First-principles data

r2SCAN+SOC predicts that a S<sub>N</sub> center in CNNb<sub>2</sub> (Cmc2<sub>1</sub>) (sublattice concentration 1/8) has a near-Fermi-level density of states (DOS, window half-width ≈ 0.4 eV) of 0.480 states/eV per atom. HSE06 hybrid DFT gives the (110) surface of AlPdTiZn (F-43m) (thickness t = 8.7 Å) (remark: doubtful: it includes the strain energy of another functional's geometry) a surface energy γ of 1.4 J m⁻². DFT (PBEsol) predicts that a neutral Li vacancy in Li2HgSiSe4 (I-42m) (32-atom cell) (remark: doubtful) has a net spin magnetic moment per cell of 0.311 Bohr magnetons and a highest spin magnetic moment among all atomic sites of 0.032 Bohr magnetons. PET-MAD-S 1.6 (machine-learned potential) predicts that Ag<sub>2</sub>AuCu<sub>5</sub>In<sub>6</sub>Sn<sub>2</sub> (Fmm2) has a G<sub>H</sub> of 18.82 GPa, a polycrystalline Young's modulus (Hill) of 51.89 GPa, a highest Γ-point phonon frequency of the simulation cell of 198.7 cm^-1, an enthalpy of mixing ΔH<sub>mix</sub> from the Pmm2 end members Au<sub>3</sub>AgIn<sub>3</sub>Sn and Cu<sub>3</sub>AgIn<sub>3</sub>Sn of 7.619 meV per atom, a ν (Hill average) of 0.378 and a longitudinal acoustic velocity (polycrystalline average) of 3.264 km s⁻¹. PBEsol+D3(BJ) gives the (100) surface of CrB-type GeY (Cmcm) (thickness t = 8.5 Å) an electron work function of 3.8 eV. r2SCAN meta-GGA gives a Sb<sub>Te</sub> center (site 4 of 4) in Hg<sub>3</sub>S<sub>4</sub>Te<sub>4</sub>Zn<sub>5</sub> (Pm) (sublattice concentration 1/8) a lattice parameter along the a axis of 7.329 angstrom, a length of lattice vector b of 4.126 angstrom, a c-axis length of 13.98 angstrom, a doped-site bond distance d<sub>avg</sub>, averaged over the 4 nearest neighbours of 2.562 angstrom and a per-atom volume change ΔV/V<sub>0</sub> of -0.531 %. PBEsol0 predicts that an Er<sub>U</sub> center (site 1 of 3) in U<sub>3</sub>O<sub>8</sub> (uranous-uranic oxide) (Cmcm) (sublattice concentration 1/12) (remark: doubtful) has a calculated largest energy gap near the Fermi level of 2.454 eV. In experiments on U3O8 (Amm2), the band gap is 1.89 eV (film, UV-vis spectroscopy). PET-OMat-S (machine-learned potential) gives a neutral Va<sub>Sn</sub> center in Ge<sub>5</sub>Sn (Pmm2) (supercell of 24 atoms, under tin-rich conditions) a formation energy of 2.2 eV. PET-OMAD-S+D3(BJ) (machine-learned potential) predicts that Hg<sub>3</sub>STe<sub>2</sub> (C2) has a polycrystalline transverse sound velocity of 1.303 km s⁻¹ and a Debye temperature (elastic) of 146.8 K. HSE06 hybrid DFT gives the (10-10) surface of HfMoAs (P-62m) (6.1 Å film) a calculated bandgap energy of 0.0 eV. DFT (PBEsol) predicts that a B<sub>C</sub> center (site 6 of 6) in C<sub>3</sub>GeSi (Cm) (sublattice concentration 1/18) has an energy of substitution of -2.2 eV. r2SCAN meta-GGA predicts that Cu<sub>2</sub>LaP<sub>2</sub> (I4/mmm) has a formation energy of -0.8 eV per atom. HSE06 hybrid DFT gives Ag<sub>2</sub>MgSe<sub>4</sub>Sn (I-42m) a mean atomic volume of 28 Å³/atom. r2SCAN meta-GGA predicts that Al<sub>2</sub>Ca<sub>3</sub>Tl<sub>4</sub> (C2/m) has a reflectivity R(λ = 589 nm) of 61.23 %, a n(589 nm) of 3.265, a k at 589 nm of 3.937, a n(193 nm) of 0.519 and a k at 193 nm of 1.857. WC predicts that BaCuO<sub>4</sub> (P-1) (remark: doubtful) has an electron effective mass of 2.74 m₀. r2SCAN meta-GGA gives ScZrZn2 (P4/mmm) a near-Fermi-level density of states (DOS, window half-width ≈ 0.4 eV) of 0.737 states/eV per atom. DFT (PBEsol) predicts that BiNb<sub>4</sub>Sb<sub>3</sub>Si<sub>4</sub> (I4mm) has a formation energy of -0.5 eV per atom. LDA+U gives the (110) surface of F<sub>4</sub>LiMn (P2<sub>1</sub>/c) (thickness t = 8.5 Å) (remark: doubtful: it includes the strain energy of another functional's geometry) a surface energy γ of 1.0 J m⁻². DFT (PBEsol) predicts that the (110) surface of AlNbRh<sub>2</sub> (P4/mmm) (thickness t = 8.1 Å) has a surface energy γ of 2.6 J m⁻². r2SCAN+D3(BJ) gives a Cd<sub>Ta</sub> center in LaTaO<sub>4</sub> (lanthanum orthotantalate) (Cmc2<sub>1</sub>) (sublattice concentration 1/4) a calculated largest energy gap near the Fermi level of 2.772 eV and a calculated gap between the highest occupied and lowest unoccupied levels of 0.531 eV. DFT (PBEsol) predicts that a (10-10)-oriented film of AgSc<sub>6</sub>Zr<sub>2</sub> (around 15 Å in thickness, indices relative to the ordered structure's axes, outermost Sc exchanged for Lu) has an electron work function of 3.6 eV. PET-OMAD-S (machine-learned potential) gives Au<sub>4</sub>InPd<sub>2</sub>Sn<sub>7</sub> (P1) a formation energy of -0.3 eV per atom. HSE06 hybrid DFT gives the (110) surface of In<sub>4</sub>IrSc<sub>5</sub> (P4/mmm) (thickness t = 8.9 Å) (remark: doubtful) an electron work function of 3.9 eV. DFT-LDA predicts that a neutral Bi-on-Cu antisite in AgCuBiO4 (Imma) (28-atom cell, from the pure elements) (remark: doubtful: it includes the strain energy of another functional's geometry) has a formation energy of -1.3 eV. r2SCAN meta-GGA gives NbSe<sub>6</sub>W<sub>2</sub> (Cm) a calculated bandgap energy of 0.0 eV. HSE06 hybrid DFT predicts that a neutral Te vacancy (site 2 of 2) in Y6Sb2AsTe3 (P-1) (36-atom cell) has a near-Fermi-level density of states (DOS, window half-width ≈ 0.4 eV) of 0.336 states/eV per atom. HSE06 hybrid DFT predicts that a P<sub>O</sub> center (site 1 of 9) in La<sub>4</sub>LuO<sub>9</sub>Sc (Cm) (sublattice concentration 1/18) has a calculated largest energy gap near the Fermi level of 1.870 eV, a calculated gap between the highest occupied and lowest unoccupied levels of 1.574 eV, a net spin magnetic moment per cell of 1 Bohr magnetons and a highest spin magnetic moment among all atomic sites of 0.536 Bohr magnetons. r2SCAN meta-GGA predicts that a neutral Pd<sub>Zr</sub> center (14-fold site) in P<sub>4</sub>Pd<sub>4</sub>Zr<sub>3</sub> (Immm) (33-atom supercell) has an average outward breathing displacement of the defect's nearest neighbours of 0.002 angstrom and a largest displacement magnitude among host-lattice atoms of 0.141 angstrom. sX-LDA gives the (111) surface of AuCu3-type Tl<sub>3</sub>Y (thickness t = 10.8 Å) (remark: doubtful: it includes the strain energy of another functional's geometry) a surface energy γ of 0.7 J m⁻². PET-OMat-S (machine-learned potential) gives Sc substituting for Ti in B2 TiCo (Pm-3m) (1 in 16) an energy of substitution of 0.1 eV. GFN1-xTB (tight binding) gives Nb<sub>2</sub>Se<sub>8</sub>TaW (Pmm2) (remark: doubtful: it relaxed to a cell whose proportions differ from the given one's by over 8%) a near-Fermi-level density of states (DOS, window half-width ≈ 0.4 eV) of 0.704 states/eV per atom. r2SCAN meta-GGA predicts that CuRh<sub>2</sub>Zr (Fm-3m) has a near-Fermi-level density of states (DOS, window half-width ≈ 0.4 eV) of 0.691 states/eV per atom.